DFT results

Ac4N2S3 (space group C2/m) by r2SCAN → theoretical direct band gap 1.758 eV
YFeO3 (space group R-3c), on the lattice of LaFeO3 by r2SCAN+SOC → total magnetic moment per atom 1.00 μB/atom
double perovskite NaLa2TaO6, +0.75% shear strain between [010] and [100] by r2SCAN+SOC → energy relative to the unstrained structure 0.137 meV atom⁻¹, shear stress component 0.422 GPa
La2Fe2Al2C (space group C2/m), -0.8% biaxial strain in the (001) plane by PBEsol (remark: without LO-TO splitting) → maximum zone-center phonon frequency (no LO-TO splitting) 842 1/cm
HfZrSe2Te2 (space group P-3m1) by HSE06+D3(BJ) → ΔEf -1.26 eV/atom
Cu2InGaTe4 (space group I-42m), +0.5% biaxial strain in the (001) plane by N12 → lowest optical-branch frequency at the BZ center (negative for an imaginary mode) 51.22 1/cm
Mg2CdNd (space group Fm-3m) by PBEsol → volumetric mass density 5.400 g cm⁻³, avg. NN distance rNN 3.124 Å, unit-cell parameter a 7.214 Å, average distance between Mg and its 8 nearest neighbours 3.124 Å, average distance between Cd and its 8 nearest neighbours 3.124 Å
TiSn3S6Se2 (space group C2/m) by PBEsol → B0 39 GPa
HfS (space group I41md), -1% biaxial strain in the (001) plane by r2SCAN+SOC → energy relative to the unstrained structure 3.558 meV atom⁻¹, mean in-plane normal stress in the tension-positive convention -3.390 GPa
SrNiTeO6 (space group P312), +3.6% biaxial strain in the (0001) plane by DD-RSH-CAM+SOC → theoretical bandgap energy 4.21 eV
Ti3Zn2Sn (space group P4/mmm) by PBEsol (remark: without LO-TO splitting) → maximum zone-center phonon frequency (no LO-TO splitting) 241 1/cm
HfMoCu (space group P4/nmm) by PBEsol → V/N 15.8 Å³ per atom
Pb4SeTe3 (space group Cmmm) by HSE06 (remark: without LO-TO splitting) → maximum zone-center phonon frequency (no LO-TO splitting) 115 1/cm
Mn2B (space group I4/mcm), +1% biaxial strain in the (100) plane by HSE06 → lowest optical-branch frequency at the BZ center (negative for an imaginary mode) -125.5 1/cm
SnCoGe (space group F-43m) by PBEsol → B0 121 GPa
MnSiO3 (space group R-3) by HSE06 → total magnetic moment per atom 0.00 μB/atom
B3PAsSb (space group P3m1), -2.25% biaxial strain in the (0001) plane, other dimensions held by HSE06 → theoretical bandgap energy 0.85 eV
Mn3Pb (space group P6_3/mmc) by r2SCAN → total magnetic moment per atom 3.00 μB/atom
HfZrMo2Si2 (space group I4mm) by vdW-DF-cx → D(E) averaged from about 0.2 eV below to about 0.2 eV above EF 0.564 states/eV per atom
MgZn3S4 (space group P3m1) by PET-OMat-S (machine-learned potential) → lowest optical-branch frequency at the BZ center (negative for an imaginary mode) 54.60 1/cm
Cr4Ga (space group I4/m) by LDA → V/N 11.3 Å³ per atom
SrNa2SiS3Se (space group P1), on the lattice of SrAg2SiS3Se by LDA → theoretical direct band gap 2.293 eV
Al5Sb3As2 (space group Cm) by optB86b-vdW (remark: doubtful: it includes the strain energy of another functional's geometry) → ΔEf -0.27 eV/atom
WRu2 (space group P-1) by HISS → theoretical bandgap energy 0.00 eV
Ca2SbN3 (space group C2/c) by HSE06 → lowest optical-branch frequency at the BZ center (negative for an imaginary mode) 123.1 1/cm
MgPt5 (space group Cmmm) by PBEsol → lowest optical-branch frequency at the BZ center (negative for an imaginary mode) 95.10 1/cm
Zn5S2Se3 (space group Imm2) by HSE06 → theoretical direct band gap 2.685 eV; vs experiment: ZnS0.4Se0.6 (alloy, F-43m): band gap 2.83 eV (film, optical transmittance)
ScInW2O8 (space group P-3m1) by PBEsol → ΔEf -2.31 eV/atom
Pt2P3N (space group P2_1) by MS-PBEl → V/N 14.1 Å³ per atom
NiRhAl2 (space group R3m), on the lattice of NiAgAl2 by PET-OMat-S (machine-learned potential) (remark: without LO-TO splitting) → maximum zone-center phonon frequency (no LO-TO splitting) 290 1/cm
HgV2O6 (space group Amm2) by r2SCAN+D3(BJ)-ATM → ΔEf -1.92 eV/atom
Ca2CdWO6 (space group R3) by r2SCAN → volumetric mass density 5.979 g cm⁻³, avg. NN distance rNN 2.029 Å, unit-cell parameter a 5.637 Å, average of the 6 shortest interatomic distances from the W site 1.929 Å